Computed values

1. HfZnO3 in R-3: DFT-PBEsol (remark: without LO-TO splitting) top zone-centre optical mode 655 cm-1
2. AcBr2I in Cmcm: PBE0-1/3 calculated minimum direct band gap 5.291 eV
3. ordered Ti1.5Zr1.5Au in R32: DFT (r2SCAN) N(E) within ~0.2 eV of EF 0.891 states/eV per atom
4. half-Heusler IrZrSb: DFT (LDA) average electron effective mass 0.39 mₑ
5. PtSnZrS6 in P3m1: r2SCAN+rVV10 average volume per atom 21.5 Å³ per atom
6. InOF in P21/c: r2SCAN50+SOC calculated band gap 5.94 eV
7. BaCaSi4 in I-4m2: DFT-PBEsol ρ0λ along c 37.88 10⁻¹⁶ Ω m²
8. PbO in Pnma, -1% biaxial strain in the (100) plane: r2SCANh calculated minimum direct band gap 2.890 eV [experiment: unstrained PbO (P4/nmm): smallest direct gap 2.84 eV (300 K, optical absorption)]
9. Bi2O2S in Pnnm, -0.5% uniaxial strain along [001]: hybrid DFT (HSE06) calculated minimum direct band gap 2.115 eV
10. Pt4MoV in Pmmm: HISS average volume per atom 14.4 Å³ per atom
11. BSe in Fmm2: rev-vdW-DF2 average volume per atom 16.5 Å³ per atom
12. InAgTi in F-43m: SG4 average volume per atom 20.4 Å³ per atom